Simulation summary

At the rSCAN level, orthorhombic TaNbMoP₃ [Amm2, no. 38] shows an electronic density of states near the Fermi level (within about 0.4 eV) of 0.348 states/eV per atom. According to DFT-PBEsol, orthorhombic HfTaB₄ [Immm, no. 71] has a bulk modulus K of 293 GPa. At the PBE+D3(BJ) level, an atomically thin sheet of trigonal HfSSe [P3m1, no. 156] (2 ML) shows an ionization potential of 5.70 eV. At the r²SCAN+D4 level, an Ag dopant on a Li site (AgLi) in β-LiAl (1-in-16 replacement) shows an electronic density of states near the Fermi level (within about 0.4 eV) of 0.149 states/eV per atom. According to DFT (r2SCAN), a P dopant on an As site (PAs) (next to 3 Ga and 3 Ti) in hexagonal Ti₂GaAs₃ [P6̄m2, no. 187] (1-in-12 replacement) has a unit-cell edge length a of 3.639 Å, a cell parameter along the c axis of 9.581 Å, an average bond length at the dopant site (6 nearest neighbors) of 2.562 Å and a relative change in volume per atom of -5.725 %. At the DFT-PBE level, a (110)-oriented tetragonal MnCuInAl surface [P4mm, no. 99] (6.3 Å thin film) shows an electron work function of 4.38 eV. According to DFT-PBE, the (111) surface of Mo [Im-3m] (3.6 Å film) has a surface energy γ of 3.00 J m⁻². As measured, Mo (bcc, Im-3m) has a mean surface energy of 2.2 J/m². According to DFT (r2SCAN), a (112̄0)-oriented hexagonal ScCu₂N₂Cl surface [P6̄m2, no. 187] (4.8 Å thin film) has an electronic density of states near the Fermi level (within about 0.2 eV) of 0.747 states/eV per atom. At the DFT-PBE level, a (100)-oriented tetragonal TiVO₄ surface [P4̄2₁m, no. 113] (9.2 Å thin film) (remark: doubtful) shows an electronic density of states near the Fermi level (within about 0.2 eV) of 0.207 states/eV per atom and a spin polarization near the Fermi level of 99.31 %. At the PET-OMat-S (machine-learned potential) level, monoclinic InGaSc₃AlN₆ [Cm, no. 8] shows a bulk modulus K of 142 GPa. According to DFT-PBE, monoclinic Li₂ZnSi₃ [Cm, no. 8] has a unit-cell edge length a of 7.053 Å, a length of lattice vector b of 4.072 Å and a cell parameter along the c axis of 6.572 Å. At the MACE-MPA-0+D3(BJ) (machine-learned potential) level, trigonal Hf₄ZrTi₃S₁₆ [P3̄m1, no. 164] (remark: doubtful: the cell and its end members may not have kept one structure) shows a mixing enthalpy with respect to P3̄m1 HfZrS₄ and P3̄m1 HfTiS₄ of 0.497 meV/atom. According to r²SCAN+D3(BJ), an atomically thin sheet of tetragonal Ge₂CO₂ [I4̄m2, no. 119] (3 ML) has a conduction band minimum below the vacuum level of 5.69 eV. At the DFT-PBEsol level, a (001)-oriented Pt2Mo-type VNi₂ surface [Immm, no. 71] (14.8 Å thin film) shows an electronic density of states near the Fermi level (within about 0.2 eV) of 1.046 states/eV per atom. According to revTPSS, a neutral Ca-on-Ni antisite (CaNi) in tetragonal CaNi₂P₂ [I4/mmm, no. 139] (25-site supercell) has an electronic density of states near the Fermi level (within about 0.4 eV) of 0.376 states/eV per atom. According to MEAM (force field), orthorhombic NiCu₃ [Pmmm, no. 47] has a V/N of 11.6 A^3/atom. According to DFT (LDA), the (111) surface of L12 MgAg3 [Pm-3m] (4.7 Å film) has a theoretical electronic band gap of 0.00 eV. At the PBE+D3(BJ) level, an atomically thin sheet of orthorhombic BaZrTe₆ [Amm2, no. 38] (number of layers: 1) (remark: doubtful) shows an electron work function of 4.38 eV. According to DFT (LDA), a Sb dopant on a Te site (SbTe) in monoclinic Te₂S [C2, no. 5] (1-in-16 replacement) (remark: doubtful: it includes the strain energy of another functional's geometry) has a substitution energy E_sub of -0.07 eV. According to DFT-PBE, a (100)-oriented monoclinic ordered PdTe₀.₅Se₁.₅ surface [P2₁, no. 4] (6.1 Å thin film) has an ionization potential of 5.06 eV. According to hybrid DFT (HSE06), trigonal ordered Hg₀.₅Zn₀.₅Se [P3m1, no. 156] has a theoretical direct gap Eg,dir of 0.819 eV. According to PET-MAD-S 1.6 (machine-learned potential), NiAs-type MoN [P63/mmc] has a V/N of 10.0 A^3/atom. Measurements on MoN (P63mc) find a volume of 10.01 Å³/atom (diffraction). At the PBE+D3(BJ) level, a sheet of 6R-PbI2 [R-3m] (1 layer) shows a me* of 0.27 m0. According to DFT-PBEsol, monoclinic Nb₃Co₃Ni₅ [Cm, no. 8] has a total magnetic moment per atom of 0.00 μB/atom.